Relaxed structures from a DFT study of AlN (P63mc) with Ge on 1.39% of the Al sites (6.7×10²⁰ cm⁻³); periodic array of neutral dopants, at the undoped r2SCAN lattice

They can include metastable forms, forms that only their symmetry keeps from distorting, and reference structures, such as a clean host or a free molecule. Many lattices were held, and may come from another functional.

A doped cell (71 Al, 1 Ge and 72 N atoms, net moment 1 μB), relaxed in r2SCAN on the undoped crystal's lattice:
144
Lattice="9.3212 -5.3816 0 0 -10.7632 0 0 0 -14.9372" pbc="T T T"
Al 4.663 -11.662 -14.931
Al 7.759 -11.643 -14.93
Ge 0 -8.969 -14.898
Al 3.126 -8.97 -14.93
Al 6.214 -8.969 -14.928
Al 1.563 -6.261 -14.93
Al 4.658 -6.28 -14.931
Al 7.757 -6.295 -14.93
Al 0 -3.585 -14.931
Al 3.107 -3.588 -14.928
Al 6.195 -3.588 -14.93
Al 1.564 -0.913 -14.93
N 1.557 -11.655 -13.028
N 4.665 -11.663 -13.029
N 7.774 -11.66 -13.028
N 3.104 -8.975 -13.028
N 6.214 -8.969 -13.028
N 1.547 -6.279 -13.028
N 4.656 -6.281 -13.029
N 7.765 -6.273 -13.028
N 0 -3.582 -13.029
N 3.107 -3.588 -13.028
N 6.217 -3.593 -13.028
N 0 -8.969 -12.77
Al 6.22 -12.56 -12.435
Al 1.575 -9.879 -12.38
Al 4.663 -9.868 -12.437
Al 7.768 -9.863 -12.437
Al 0 -7.151 -12.38
Al 3.102 -7.179 -12.435
Al 6.211 -7.177 -12.437
Al 1.553 -4.481 -12.437
Al 4.658 -4.487 -12.437
Al 7.746 -4.497 -12.38
Al 0 -1.787 -12.435
Al 3.11 -1.795 -12.437
N 6.216 -12.558 -10.535
N 1.579 -9.881 -10.492
N 4.664 -9.867 -10.539
N 7.766 -9.863 -10.539
N 3.105 -7.177 -10.535
N 6.212 -7.178 -10.539
N 0 -7.146 -10.492
N 1.555 -4.482 -10.539
N 4.657 -4.485 -10.539
N 7.743 -4.499 -10.492
N 0 -1.791 -10.535
N 3.109 -1.797 -10.539
Al 4.66 -11.66 -9.95
Al 0 -8.969 -9.971
Al 4.661 -6.278 -9.95
Al 0 -3.588 -9.95
Al 7.762 -11.651 -9.932
Al 3.118 -8.969 -9.932
Al 6.214 -8.969 -9.95
Al 1.56 -6.269 -9.932
Al 7.763 -6.288 -9.932
Al 3.107 -3.588 -9.95
Al 6.203 -3.587 -9.932
Al 1.559 -0.907 -9.932
N 4.658 -11.659 -8.053
N 0 -8.969 -8.056
N 6.214 -8.969 -8.052
N 4.663 -6.277 -8.053
N 0 -3.59 -8.053
N 3.107 -3.588 -8.052
N 7.762 -11.656 -8.039
N 3.114 -8.966 -8.039
N 1.56 -6.274 -8.039
N 7.767 -6.286 -8.039
N 6.207 -3.585 -8.039
N 1.554 -0.904 -8.039
Al 6.209 -12.554 -7.458
Al 1.553 -9.866 -7.469
Al 4.664 -9.868 -7.458
Al 7.767 -9.862 -7.458
Al 0 -7.176 -7.469
Al 3.112 -7.173 -7.458
Al 6.211 -7.178 -7.458
Al 1.554 -4.481 -7.458
Al 4.657 -4.486 -7.458
Al 7.768 -4.484 -7.469
Al 0 -1.8 -7.458
Al 3.11 -1.796 -7.458
N 6.21 -12.555 -5.565
N 1.555 -9.867 -5.565
N 4.665 -9.869 -5.562
N 7.768 -9.861 -5.562
N 0 -7.174 -5.565
N 3.111 -7.173 -5.565
N 6.21 -7.178 -5.562
N 1.553 -4.48 -5.562
N 4.657 -4.487 -5.562
N 7.766 -4.486 -5.565
N 0 -1.799 -5.565
N 3.111 -1.796 -5.562
Al 4.66 -11.66 -4.969
Al 7.763 -11.657 -4.984
Al 0 -8.969 -4.985
Al 3.112 -8.967 -4.984
Al 6.214 -8.969 -4.969
Al 1.558 -6.275 -4.984
Al 4.661 -6.278 -4.969
Al 7.767 -6.284 -4.984
Al 0 -3.588 -4.969
Al 3.107 -3.588 -4.969
Al 6.209 -3.585 -4.984
Al 1.554 -0.902 -4.984
N 6.206 -14.345 -3.09
N 4.658 -11.659 -3.07
N 7.758 -11.656 -3.09
N 0 -8.969 -3.081
N 3.115 -8.963 -3.09
N 6.214 -8.969 -3.071
N 1.563 -6.274 -3.09
N 4.663 -6.277 -3.07
N 7.769 -6.289 -3.09
N 0 -3.59 -3.07
N 3.107 -3.588 -3.071
N 1.553 -0.907 -3.09
Al 6.214 -12.557 -2.49
Al 1.566 -9.874 -2.529
Al 4.66 -9.865 -2.484
Al 7.767 -9.867 -2.484
Al 0 -7.161 -2.529
Al 3.107 -7.175 -2.49
Al 6.215 -7.176 -2.484
Al 1.554 -4.486 -2.484
Al 4.661 -4.484 -2.484
Al 7.755 -4.492 -2.529
Al 0 -1.794 -2.49
Al 3.106 -1.794 -2.484
N 6.218 -12.56 -0.585
N 1.628 -9.909 -0.645
N 4.671 -9.869 -0.583
N 7.765 -9.856 -0.583
N 3.103 -7.178 -0.585
N 6.207 -7.183 -0.583
N 0 -7.09 -0.645
N 1.556 -4.474 -0.583
N 4.65 -4.487 -0.583
N 7.694 -4.528 -0.645
N 0 -1.789 -0.585
N 3.115 -1.802 -0.583
